DFT results

| Formula | Symmetry | Case | Functional | Computed smallest valence-to-conduction band gap at the same k-point [eV] | lab value |
|---|---|---|---|---|---|
| Al3PAsSb | P3m1 | at 4 GPa | GW (G0W0 from PBE) | 1.333 | - |
| ordered Hg0.5Zn0.5S | P3m1, trigonal | (0001)-plane biaxial strain: -1.2% | GGA-PBEsol | 0.358 | - |
| rocksalt LiF | - | - | HSE06@PBE | 11.44 | band gap = 13.6 eV (NaCl structure) |
| Tl3ClBr2 | P-6m2, hexagonal | - | DFT-LDA | 1.542 | - |
| TaZrBaNaO6 | F-43m, cubic | - | LDA (VWN) | 2.685 | - |
| ordered WS0.5Se1.5 | P3m1, trigonal | - | optB86b-vdW | 1.265 | - |
| ordered CuIn0.5Ga0.5Te2 | I-4, tetragonal | -1.5% [001] uniaxial strain | PBE0 | 1.797 | CuIn0.5Ga0.5Te2 (alloy, I-42d): band gap = 1.27 eV (film, optical absorption) |
| CaInNH2 | P-6m2 | at 2 GPa | vdW-DF-cx | 0.775 | - |
| SnZnO2 | P4mm, tetragonal | - | vdW-DF-cx | 1.716 | - |
| GaCuSSe | Cc, monoclinic | (001) in-plane biaxial strain of +1.5%, no out-of-plane cell relaxation | PBE+D3 | 0.236 | unstrained GaCuSSe (I-42d): optical gap = 1.92 eV (temperature not clearly stated, probably 77 K, absorption) |
| CdSe | F-43m | on the lattice of CdS | GW (G0W0 from PBE) | 1.606 | unstrained CdSe (sphalerite, F-43m): band gap = 1.7 eV (300 K, direct) |
| willemite-II Si3N4 | I-43d, cubic | (001)-plane biaxial strain: +1% | HSE06@PBE | 5.610 | unstrained Si3N4 (γ, spinel, Fd-3m): band gap = 5.05 eV |
| ordered MgGe0.5Si0.5P2 | I-4, tetragonal | at a pressure of 10 GPa | HSE06@PBE | 0.859 | - |
| GaBN2 | R3m, rhombohedral | - | HSE06@PBE | 4.785 | - |
| KF | Fm-3m, cubic | - | HSE06@PBE | 8.901 | band gap = 10.5 eV |
| ScInO3 | R3m, rhombohedral | - | GW (G0W0 from PBEsol) | 3.502 | - |
| Bi2Ca2O5 | P21/c, monoclinic | - | HSE06@PBE | 2.962 | - |
| SnTiPb2O6 | Pmm2, orthorhombic | (100) in-plane biaxial strain of +2%, no out-of-plane cell relaxation | GGA-PBE | 1.782 | - |
| SnCdO3 | C2/m, monoclinic | - | HSE06@PBE | 2.051 | SnCdO3 (Pnma): band gap = 3.0 eV (powder) |
| GaAlAs2 | P3m1 | - | PBE0@PBE | 2.075 | - |
| beta-Lu2Si2O7 | - | (010)-plane biaxial strain: +2% | r2SCAN meta-GGA | 5.259 | unstrained Lu2Si2O7 (C2/m): optical gap = 7.15 eV (10 K, exciton peak in synchrotron VUV luminescence excitation) |
| ScAlN2 | P3m1 | - | r2SCAN meta-GGA | 3.573 | - |
| AlAuCs2Cl6 | Pmn21, orthorhombic | at a pressure of 4 GPa | HSE06@PBE | 3.318 | - |
| alpha-SnS | Pnma | +2.4% biaxial strain in the (100) plane | GW (G0W0 from PBE) | 1.564 | unstrained SnS (orthorhombic, Pnma): smallest direct gap = 1.3 eV |